DFT results

Task: estimate the PBE+D3(BJ) result for the (110) surface of zinc-blende CdSe (space group F-43m) (12.9 Å film).
Answer: E$_{vac}$ − E$_{VBM}$ 5.65 eV
When CdSe (phase not stated) is measured, the ionisation energy is 6.62 eV (single crystal, (110) face, 1x1 surface).

Task: estimate the HSE06 hybrid DFT result for hafnium zirconium titanium oxide (HfZr$_2$TiO$_8$) (space group C222, orthorhombic).
Answer: computed largest eigenvalue gap in the neighborhood of the Fermi level 4.619 eV and computed electronic gap between occupied and empty levels 4.619 eV

Task: estimate the PBE+D3(BJ) result for the (11-20) surface of Li3As (space group P6/mmm) (9.0 Å film).
Answer: surface formation energy 0.75 J/m²

Task: estimate the r2SCAN meta-GGA result for a $\mathrm{Vac_{As}}^{0}$ center (site 1 of 2) in Ga$_2$PAs (space group Cm, monoclinic) (cell size N$_{atoms}$ = 32).
Answer: computed largest eigenvalue gap in the neighborhood of the Fermi level 0.933 eV and computed electronic gap between occupied and empty levels 0.000 eV
Experimentally, undoped Ga2PAs (alloy, F-43m) has a band gap of 2.0 eV (300 K).